AgTlGeF6 (F-43m), V substituting for Ge, 1 in 4 by DFT-LDA => computed largest gap near EF 1.469 eV, computed gap between the highest occupied and lowest unoccupied levels 0.000 eV
niobium sulfide (Nb₅S₄) (I4/m, No. 87), (101) surface, 6.2 Å thick by r²SCAN+SOC (remark: doubtful: it includes the strain energy of another functional's geometry) => γ_surf 1.5 J m⁻²
PtNi₅Al₆ intermetallic (Cmmm, No. 65), (010) surface, 18.5 Å thick by HSE06 hybrid DFT => D(E) averaged from about 0.2 eV below to about 0.2 eV above EF 0.316 states/eV per atom
strontium palladium copper germanide (SrPdCuGe₂) (I4̄m2, No. 119), (100) surface, 8.6 Å thick by HSE12 (remark: doubtful: it includes the strain energy of another functional's geometry) => γ_surf 1.0 J m⁻²
francium aluminum antimonide (Fr₂AlSb₂) (C2/c, No. 15), V_Al[0] center, 30-atom cell, chemical potentials of the pure elements by HSE06 hybrid DFT (remark: doubtful: it includes the strain energy of another functional's geometry) => E_form 0.3 eV
MgTiFe₄ intermetallic (F4̄3m, No. 216), Mn_Mg center, substitution level 1/4 by DFT-LDA (remark: doubtful) => D(E) averaged from about 0.4 eV below to about 0.4 eV above EF 0.986 states/eV per atom, spin polarization near EF 0.84 %, net magnetic moment of the simulation cell (spin only) 26.54 μB, highest spin magnetic moment among all atomic sites 3.221 μB
Sr₂Zn₃InAl₄ intermetallic (C222, No. 21), Ni_Zn center (4-fold site), substitution level 1/9 by r2SCAN meta-GGA => substitutional energy 0.1 eV
yttrium platinum silicide (Y₃Pt₂Si₃) (Cmcm, No. 63) by HSE06 hybrid DFT (remark: doubtful: it includes the strain energy of another functional's geometry) => E_form -1.3 eV/atom
InB3N3P (Amm2) by rev-vdW-DF2 (remark: doubtful) => D(E) averaged from about 0.4 eV below to about 0.4 eV above EF 0.231 states/eV per atom
TaAs (tantalum arsenide) (I4₁md, No. 109), Sb_Ta center, substitution level 1/18 by optPBE-vdW => computed gap between the highest occupied and lowest unoccupied levels 0.000 eV
magnesium beryllium phosphide (MgBe₂P₂) (P3̄m1, No. 164), (101̄1) surface, 14.0 Å thick by HSE06 hybrid DFT => ionisation energy 4.5 eV
W₄Mo₃ intermetallic (C2/m, No. 12) by DFT (PBEsol) => lowest zone-centre optic mode frequency (negative when imaginary) 144.8 cm⁻¹
cesium lead tin telluride (Cs₂PbSn₂Te₄) (C2/m, No. 12), (010) surface, 4.4 Å thick by DFT (PBEsol) => ionisation energy 4.5 eV
Ag4Cu3 (I4mm), neutral Ag vacancy (next to 8 Ag and 5 Cu), 35-atom cell by r2SCAN meta-GGA => D(E) averaged from about 0.4 eV below to about 0.4 eV above EF 0.276 states/eV per atom
Ni3Ti-type TiPt₃, (0001) surface, 6.7 Å thick by optB86b-vdW => workfunction 5.4 eV [experiment: TiPt3 (Pm-3m): work function 5.02 eV (single crystal, (111) face, ultraviolet photoelectron spectroscopy)]
magnesium lanthanum yttrium oxide (MgLa₂YO) (P4/mmm, No. 123) by r²SCAN+SOC => D(E) averaged from about 0.4 eV below to about 0.4 eV above EF 0.809 states/eV per atom
rubidium potassium zinc germanide (RbKZnGe) (Amm2, No. 38), Kᵢ[0] center, 32 atoms per supercell by HSE06 hybrid DFT (remark: doubtful) => net magnetic moment of the simulation cell (spin only) 1 μB
t-hafnia, (101) surface, 8.8 Å thick by DFT-LDA => E_vac − E_CBM 3.0 eV [experiment: HfO2 (phase not stated): electron affinity 2.5 eV]
niobium germanide (Nb₅Ge) (Cmmm, No. 65), V_Nb[0] center (site 1 of 3), 24-atom cell, Ge-rich growth conditions by r2SCAN meta-GGA => E_form 1.4 eV
MgLa₂FeSe₃S₃ (R3, No. 146) by PBEsol+DMFT => largest paramagnetic-state d-shell local moment at long times 1.599 μB, largest instantaneous d-shell magnetic moment 2.085 μB, quasiparticle mass renormalization 2.982
Ca₃Cd₄ intermetallic (Immm, No. 71) by HSE06 hybrid DFT => D(E) averaged from about 0.4 eV below to about 0.4 eV above EF 0.568 states/eV per atom, G_VRH 18.26 GPa, modulus of elasticity (Hill average) 45.89 GPa, maximum phonon frequency at Γ (simulation cell) 168.2 cm⁻¹, νH 0.257, vL (polycrystal) 3.462 km s⁻¹
NbSi₄C₅ (R3m, No. 160), V_C[0] center (site 4 of 5), 40 atoms per supercell by GFN1-xTB (tight binding) (remark: doubtful: the average over energy may be far from the value at the Fermi level itself, and can even change the other way) => D(E) averaged from about 0.4 eV below to about 0.4 eV above EF 0.407 states/eV per atom
barium strontium calcium selenide (BaSr₂CaSe₄) (P2/m, No. 10) by N12 => computed largest gap near EF 2.048 eV, computed gap between the highest occupied and lowest unoccupied levels 2.048 eV
titanium gallium nitride (Ti₃GaN) (P4/mbm, No. 127) by SG4 => D(E) averaged from about 0.2 eV below to about 0.2 eV above EF 0.767 states/eV per atom
MgZrNi2 (Amm2) by r2SCAN meta-GGA => atomic volume 16 Å^3/atom
ScRh₆Ga₅ intermetallic (C2/m, No. 12), V_Rh[0] center (next to 7 Ga, 6 Rh and 1 Sc), 36 atoms per supercell by r2SCAN meta-GGA => mean outward displacement of first-shell atoms from the defect site -0.041 Å, maximum host-atom displacement 0.140 Å
calcium platinum germanide (Ca₂Pt₂Ge) (Fdd2, No. 43), V_Pt[0] center, 30-atom cell, chemical potentials of the pure elements by r2SCAN meta-GGA => E_form 2.2 eV
Ta4AlSi (I422), (100) surface, 12.4 Å film by SOGGA => D(E) averaged from about 0.2 eV below to about 0.2 eV above EF 0.758 states/eV per atom
CoPt3 (Pm-3m), Cd substituting for Pt, 1 in 24 by DFT (PBEsol) => lattice constant a 3.839 Å, average of the 12 shortest interatomic distances from the doping site 2.745 Å, volumetric strain based on volume per atom 0.709 %
Mg₄Hg₆Te₃S₅Se₂ (C2, No. 5) by DFT (PBEsol) => atomic volume 28 Å^3/atom
IrCoGa₂ intermetallic (P4/mmm, No. 123), (110) surface, 6.3 Å thick by PBEsol+DMFT => largest paramagnetic-state d-shell local moment at long times 0.752 μB, largest instantaneous d-shell magnetic moment 1.538 μB, quasiparticle mass renormalization 2.111
lithium nickel phosphide (LiNi₂P₂) (I4/mmm, No. 139), V_Ni[0] center, 25 atoms per supercell by DFT (PBEsol) => D(E) averaged from about 0.4 eV below to about 0.4 eV above EF 0.510 states/eV per atom